First-principles data

Compound	Space group	Case	experimental value	Theory	Remark	Result
Co2FeAl	Fm-3m	-	CoFe0.5Al0.5 (Pm-3m): ordered moment 2.68 μB (film, 10 nm, for Fe, 300 K, XMCD sum rules)	WC	-	mean density of states in a window of roughly ±0.4 eV centred on E_F 0.454 states/eV per atom; highest spin magnetic moment among all atomic sites 2.627 Bohr magnetons
Ga2SeS	P3m1	sheet, 1 layer	-	PET-OMAD-S+D3(BJ) (machine-learned potential)	-	enthalpy of formation -0.53 eV per atom
MgS2	R-3m	(11-20) surface, 15.9 Å film	-	r2SCAN	-	ionisation energy 5.33 eV
MgZn3Si4N8	R-3m	-	-	PBEsol	doubtful: it includes the strain energy of another functional's geometry	ΔE_mix vs. R-3m ZnSiN2 and R-3m MgSiN2 -7.495 meV per atom
Al2AsSb	P1	neutral Sb monovacancy (site 3 of 3), 24-atom supercell, elemental reference states	-	RPBE+D3	doubtful: it includes the strain energy of another functional's geometry	defect formation energy 3.22 eV
B4N2AsP	R3m	(11-20) surface, 5.9 Å film	-	PBE	-	ionisation energy 5.01 eV
K4Br3Cl	Pm-3m	-	-	PBEsol	-	static dielectric constant 5.7
α-quartz SiO2(0001)	P3_121	7.3 Å thick film	-	PBE	-	mean nearest-neighbour (NN) spacing 1.592 Å; slab thickness between the outermost nuclei 6.671 Å; shortest interatomic distance 1.526 Å
SnSiC2	P3m1	Sb dopant on a Sn site (site 1 of 2), 1 of 8 replaced	-	PBE	-	unit-cell parameter a 3.348 Å; lattice constant c 11.00 Å; average distance from the dopant site to its 4 nearest neighbors 2.106 Å; relative variation of the volume per atom -0.112 %
FeCoB(110)	Fmmm	7.1 Å thick film	-	PBEsol	-	net spin moment 1.01 μB/atom
Al2S3	R-3c	neutral S vacancy, 40-atom cell	undoped Al2S3 (wurtzite): band gap 4.1 eV (298 K)	HSEsol	-	calculated widest DOS gap near the Fermi level E_F 2.648 eV; calculated E_LUMO − E_HOMO 2.648 eV
Cu2Cd3Sn3O8	C2	neutral Cd on the Sn site (site 1 of 2), cell size N_atoms = 32	-	HSE06+D3(BJ)-ATM	-	calculated widest DOS gap near the Fermi level E_F 1.295 eV; calculated E_LUMO − E_HOMO 1.295 eV
Sc4AlInN6	C2/m	neutral F interstitial, 48-atom cell	-	PBEsol	-	total magnetic moment per cell 1 Bohr magnetons; highest spin magnetic moment among all atomic sites 0.424 Bohr magnetons
K3NbSe4	R3c	-	-	r²SCAN+rVV10	doubtful: it includes the strain energy of another functional's geometry	enthalpy of formation -1.29 eV per atom
AlGa5P2As4	P1	-	-	HSE06@PBE	-	calculated E_gap 1.85 eV
MgZnNi4O8	I-4	-	-	LDA	doubtful	mean density of states in a window of roughly ±0.4 eV centred on E_F 0.590 states/eV per atom; DOS spin polarization near E_F 68.27 %; highest spin magnetic moment among all atomic sites 0.692 Bohr magnetons
Sr3HfTi2O9	P-3m1	-	-	HSE03	-	calculated widest DOS gap near the Fermi level E_F 3.473 eV; calculated E_LUMO − E_HOMO 3.473 eV
ScAu3(0001)	P6_3/mmc	12.0 Å thick film	-	LDA	-	work function φ 4.77 eV
BeCd2Te3	Imm2	-	-	PBEsol	-	highest Γ-point phonon frequency of the simulation cell 454.1 cm⁻¹
SiGe	P1	neutral Ge monovacancy (site 2 of 5), Ge-rich environment, 30 atoms per supercell	-	PET-OMat-S (machine-learned potential)	doubtful: a label or description may not fit the structure that was computed	defect formation energy 2.83 eV
Sn4Se5S3	Cm	-	-	LDA	doubtful: the gap is so narrow that the bands may be inverted	m_e* 0.31 mₑ
TiNbInC	P-6m2	Cl dopant on a C site, 1 of 8 replaced	-	MACE-MPA-0 (machine-learned potential)	-	energy of substitution 2.52 eV
Fe3Co2Pt	P2/m	-	-	PBE	-	net spin moment 2.06 μB/atom
rock-salt ZrN	Fm-3m	P dopant on a N site, 1 of 16 replaced	-	PBEsol	-	energy of substitution 3.25 eV
NaAu2	P6_3/mmc	-	NaAu2 (Fd-3m): volume 20.16 Å³/atom (diffraction)	PBE	-	volume per atom 21.0 A^3/atom
W4Co4B2AsP	Pm	-	-	MACE-MPA-0 (machine-learned potential)	-	volume per atom 11.4 A^3/atom
hexagonal close-packed Li(0001)	-	20.0 Å thick film	bulk Li (bcc, Im-3m): band gap 0 eV (a metal, no gap)	PBEsol	-	calculated E_gap 0.00 eV
InGa7Se8	P-42m	-	-	PET-OMat-S (machine-learned potential)	-	volume per atom 24.9 A^3/atom
YNbO4(001)	P2/c	10.5 Å thick film	-	PBEsol	-	ionisation energy 7.22 eV
Y4MgZnS8	F-43m	-	-	PBEsol	-	hole eff. mass (directional harmonic avg.) 0.552 mₑ; arithmetic mean of the Voigt and Reuss shear moduli 26.08 GPa; Young's modulus E in the Hill approximation 69.50 GPa; highest Γ-point phonon frequency of the simulation cell 335.0 cm⁻¹; ΔE_mix vs. Fd-3m Y2ZnS4 and Fd-3m Y2MgS4 1.855 meV per atom; Poisson's ratio (Hill) 0.333
Ga6N5As	P3m1	neutral Ga monovacancy (site 6 of 6), cell size N_atoms = 36	-	r²SCAN+D3(BJ)	-	mean density of states in a window of roughly ±0.4 eV centred on E_F 0.068 states/eV per atom
HfVGe	-	(001) slab, approximately 7 Å thick, indexed in the unit cell of the ordered structure	-	PBE	-	unit-cell parameter a 3.723 Å; mean nearest-neighbour (NN) spacing 2.647 Å; vertical height h between the lowest and highest atoms 4.512 Å